AlCl3 (C2/m), sheet, 3 layers | PBEsol+D3(BJ) | VBM depth below vacuum 7.8 eV
Ge5 Sn1 (Imm2), (010) face, 18.5 Å thick hydrogen-passivated film | PBE+D3(BJ) (remark: doubtful: it includes the strain energy of another functional's geometry) | surface energy referenced to the bulk and molecular H2 0.524 J/m²
O4 Pb3 Sn1 (Pm), isolated sheet, 1-layer-thick film | r²SCAN (remark: doubtful) | VBM depth below vacuum 5.2 eV
O8 Ti3 Zr1 (Cm), point defect V_O (q = 0) (site 5 of 8), periodic cell with 36 atoms | GGA-PBEsol | average outward movement of the atoms coordinating the defect site 0.229 Å | displacement d_max of the most displaced host atom 0.410 Å
Mo2 O12 Te1 W1 (P4) | GGA-PBEsol | formation enthalpy -1.7 eV atom⁻¹
t-hafnium(IV) oxide, (100) face, 5.3 Å thick film | HSE06@PBE | theoretical direct band gap 4.206 eV [observed: bulk HfO2 (monoclinic, P21/c): smallest direct gap = 5.61 eV (powder, 300 K, diffuse reflectance)]
Nb3CN2 (P-6m2) | MACE-MPA-0 (machine-learned potential) | K0 336 GPa
Cl6 Mg2 Zn1 (C2/m), isolated sheet, 2-layer stack | DFT-LDA | theoretical direct band gap 4.982 eV
Hf3 S1 Se2 Te3 (P3m1) | r²SCAN | electronic density of states near the Fermi level (within about 0.4 eV) 0.199 states/eV per atom
antiperovskite Ti3InC | GGA-PBE | electronic density of states near the Fermi level (within about 0.4 eV) 0.713 states/eV per atom
As2 In6 P3 Sb1 (P31m), (10-10) face, 19.5 Å thick film | r²SCAN | γ_surf 0.5 J/m²
Au1 Ga2, (111)-oriented slab, thickness of about 7 Å, with substitution of the outermost Ga by In | PBEsol+SOC | electronic density of states near the Fermi level (within about 0.2 eV) 0.418 states/eV per atom
rock-salt HfC (Fm-3m), (001) surface, 9.2 Å film | SevenNet-l3i5 (machine-learned potential) | γ_surf 1.9 J/m² [observed: HfC (phase not stated): mean surface energy = 2.13 J/m² (1723 K, multiphase equilibrium)]
Al4 Ni1 Zn1 (I422), point defect Cd_Zn, 1 of 4 replaced | GGA-PBEsol | electronic density of states near the Fermi level (within about 0.4 eV) 0.379 states/eV per atom
AlCu (Pmmn), (001) surface, 15.5 Å film | PBE+D4 (remark: doubtful: it includes the strain energy of another functional's geometry) | γ_surf 1.8 J/m²
2H-LiNbS2, point defect Li_Nb (q = 0), periodic cell with 32 atoms | DFT-LDA (remark: doubtful) | net spin magnetic moment per cell 0.376 μ_B | largest atomic spin magnetic moment 0.066 μ_B
diindium trioxide (In2O3) (C2/c), (001) face, 5.3 Å thick film | GGA-PBEsol | theoretical direct band gap 1.575 eV [observed: bulk In2O3 (cubic bixbyite, Ia-3): band gap = 2.9 eV]
2H-TaS2 (P63/mmc), sheet, 3 layers | PBE+D3(BJ) | electronic density of states near the Fermi level (within about 0.2 eV) 0.739 states/eV per atom
Nb1 O4 V1 (Cmmm) | GGA-PBEsol | electronic density of states near the Fermi level (within about 0.4 eV) 0.538 states/eV per atom | degree of spin polarisation around EF 76.78 % | largest atomic spin magnetic moment 1.487 μ_B
P1 S3 Sn1 (R-3), isolated sheet, 1-layer-thick film | r²SCAN+rVV10 | EA 4.0 eV
AlB3Sb4 (P-43m) | GGA-PBEsol | formation enthalpy 0.4 eV atom⁻¹
N1 Nb1 O1 (I41md), (100) face, 7.8 Å thick film | GGA-PBE | theoretical direct band gap 1.579 eV [observed: N1 Nb1 O1 (P21/c): band gap = 2.3 eV (film, 40 nm, (100) face, absorption edge from transmittance and reflectance)]
h-tungstia (P6/mmm), (11-20) face, 4.9 Å thick film | GGA-PBEsol | γ_surf 2.0 J/m²
pyrite-type copper diselenide, point defect V_Cu (q = 0), 24-atom supercell, Se-rich conditions | GGA-PBEsol | formation energy E_f 0.5 eV